DFT results

r²SCAN gives a (110)-cut slab of tantalum carbide (~8 Å thick) a theoretical band gap of 0.00 eV. optB86b-vdW predicts that orthorhombic Ti₂CrN₃ (Immm, orthorhombic) has a theoretical band gap of 0.00 eV. In the lab, bulk AlAs (F-43m) shows a band gap of 2.16 eV. PBEsol gives B1 aluminum arsenide (110) (slab thickness = 13.0 Å) a theoretical band gap of 0.00 eV. PBEsol gives monoclinic HfZr₅N₆ (010) (C2/m, monoclinic) (slab thickness = 14.5 Å) a theoretical band gap of 0.00 eV. LDA gives tetragonal Hf₄AlGe (I422, tetragonal) a theoretical band gap of 0.00 eV. WC predicts that monoclinic Sc₂TiSiO₇ (Cm, monoclinic) has a theoretical band gap of 4.11 eV. When InN (P63mc) is measured, the band gap is 0.7 eV (approximate). B3LYP predicts that indium nitride has a theoretical band gap of 0.92 eV. r²SCAN+rVV10 predicts that monoclinic Zr₃TiTe₈ (P2/m, monoclinic) has a theoretical band gap of 0.00 eV.